Calculated properties

DFT (PBEsol) predicts that ordered Mg0.25Cd0.75Te0.5Se0.5 (Cmm2) has an atomic volume of 30.7 Å^3/atom.
DFT (PBEsol) gives CaAgNi4 (I-4m2) an atomic volume of 13.5 Å^3/atom.
Measurements on CsAgO (I4/mmm) find a volume of 26.96 Å³/atom (diffraction). DFT-LDA gives CsAgO (I4/mmm) an atomic volume of 25.2 Å^3/atom.
MACE-MPA-0 (machine-learned potential) predicts that RuRh (P-3m1) has an atomic volume of 14.0 Å^3/atom.